* Pb2ZrTiO6 (Cm), -4.5% biaxial strain in the (010) plane, other dimensions held: MS1 theoretical band gap 2.57 eV
* InGaB2Sb4 (Amm2): DFT-PBEsol shear modulus (Hill average) 32.04 GPa, Young's modulus (Hill average) 82.71 GPa, Poisson's ratio (Hill average) 0.291, Vickers hardness (empirical estimate) 4.838 GPa, longitudinal speed of sound in a polycrystal 4.265 km/s, transverse speed of sound in a polycrystal 2.317 km/s
* tetragonal ordered Ta0.5Nb0.5Mo (P4/mmm): DFT-PBEsol bulk modulus 243 GPa
* monoclinic ordered Zr0.5Ti0.5O2 (C2): evGW0@PBEsol theoretical band gap 4.97 eV; vs lab value: Zr0.5Ti0.5O2 (alloy, Pbcn): band gap = 3.65 eV (diffuse reflectance at room temperature)
* monoclinic SSe4Sn3Te (Cm): r²SCAN+rVV10+SOC volume 27.0 Å³ per atom
* rhombohedral CuF6Mn (R-3), fixed MnAgF6 cell: DFT (LDA) density of states within about 0.2 eV of the Fermi level 1.081 states/eV per atom, spin polarisation near the Fermi level 16.78 %, largest spin moment on one atom 2.451 μB
* hexagonal CaOSZn (P63mc), uniaxially strained by -0.75% along [11-20]: DFT-PBEsol static dielectric constant 10.9
* BaCaLa2Cu (P4/mmm): PET-OMAD-S (machine-learned potential) elastic constant C44 8.25 GPa, Poisson's ratio (Hill average) 0.199, longitudinal speed of sound in a polycrystal 3.162 km/s, transverse speed of sound in a polycrystal 1.938 km/s, elastic Debye temperature 191.0 K
* monoclinic Cd2MgTe4Zn (Cm): DFT-PBEsol hole mass (harmonic mean over directions) 0.278 m_e, shear modulus (Hill average) 14.48 GPa, Young's modulus (Hill average) 38.90 GPa, highest zone-centre vibration of the computed cell 264.8 cm⁻¹, energy of mixing from Cd3ZnTe4 and Mg3ZnTe4 in the Cm structure 0.827 meV/atom, Poisson's ratio (Hill average) 0.343
* tetragonal ordered Ge0.5Si0.5S2 (I-4): DFT-PBEsol (remark: doubtful) hole mass (harmonic mean over directions) 1.103 m_e
* Cd2HgZnTe4 (P3m1): r²SCAN+D3(BJ) (remark: doubtful: it includes the strain energy of another functional's geometry) formation energy -0.42 eV per atom
* orthorhombic PtZr2 (Immm): DFT-PBEsol formation energy -0.73 eV per atom
* trigonal S3SiTl (P-31m), (0001)-plane biaxial strain: +1%: r²SCAN+D3(BJ) lattice constant a 6.385 Å, lattice constant c 6.514 Å, density 4.746 g/cm³, mean distance to the nearest neighbour 2.260 Å, shortest distance from Si to its first shell of neighbours 2.131 Å, longest distance from Si to its first shell of neighbours 2.296 Å
* tetragonal AlBN2 (P-4m2): MGGAC theoretical smallest direct gap 4.084 eV
* RbNaAu4P2 (I-4): DFT-PBEsol formation energy -0.24 eV per atom
* LaZnGe (Imma): DFT (r2SCAN) electron-phonon coupling constant λ 0.490, electrons' mean free path at 300 K 4.099 nm
* orthorhombic Ag2Br4Fe (Cmmm): WC (remark: doubtful: it includes the strain energy of another functional's geometry) formation energy -0.40 eV per atom
* cubic CuF6P (Fm-3m): DFT-PBEsol density 3.098 g/cm³, mean distance to the nearest neighbour 1.704 Å, lattice constant a 7.646 Å, mean distance from the Cu site to its 6 nearest neighbours 2.188 Å
* CuRh2Zn (I-4m2): DFT (r2SCAN) density of states within about 0.2 eV of the Fermi level 0.687 states/eV per atom, mean Fermi velocity 2.677 10⁵ m/s, spin polarisation near the Fermi level -22.71 %, largest spin moment on one atom 0.546 μB, Drude plasma energy (along c) 2.960 eV, resistivity times mean free path, ρλ (mean over directions) 15.37 10⁻¹⁶ Ω m²
* AgZn2GaTe4 (I-42m): DFT (r2SCAN) (remark: without LO-TO splitting) highest zone-center phonon 205 cm⁻¹
* monoclinic AsBiTe3 (P21/m): PET-OMAD-S (machine-learned potential) formation energy -0.08 eV per atom
* monoclinic Ag2CrInO4 (C2/m): DFT (r2SCAN) (remark: not the ground state) formation energy -1.41 eV per atom
* rhombohedral GaInO4Zn (R3m), (0001)-plane biaxial strain: +2%: vdW-DF-C09 volume 12.2 Å³ per atom
* monoclinic P2Pd (C2/c): B3PW91 theoretical band gap 1.38 eV; vs lab value: band gap = 0.65 eV